DFT results

According to PBEsol, BaHfTe3 [Pnma] has an a of 8.015 Å, a unit-cell parameter b of 11.04 Å, a cell length c of 7.465 Å, a mass per unit volume of 7.026 g/cm3, a mean NN distance of 2.956 Å and a shortest interatomic contact of 2.840 Å. At the PBE level, a Cu dopant on a Si site (next to 5 Si, 3 Ti and 2 V) in monoclinic Ti$_2$V$_2$GeSi$_7$ [C2] (x_Cu = 7.14%) shows an a of 8.504 Å, a unit-cell parameter b of 8.170 Å, a cell length c of 4.755 Å, a ⟨d⟩ from the doped site to its 10 NNs of 2.616 Å and an atomic volume change ΔΩ/Ω$_0$ of 0.524 %. According to PBEsol, trigonal silver aluminum disulfide [P3m1] has an a of 3.498 Å and a cell length c of 6.760 Å. Experimentally, AgAlS2 (P3m1) has a = 3.5, c = 6.84 Å (diffraction). According to PBEsol, monoclinic YScInN$_3$ [C2/m] has an a of 10.36 Å, a unit-cell parameter b of 4.685 Å, a cell length c of 6.641 Å, a mass per unit volume of 6.322 g/cm3, a mean NN distance of 2.269 Å and a lattice angle β of the conventional cell of 108.6 degrees.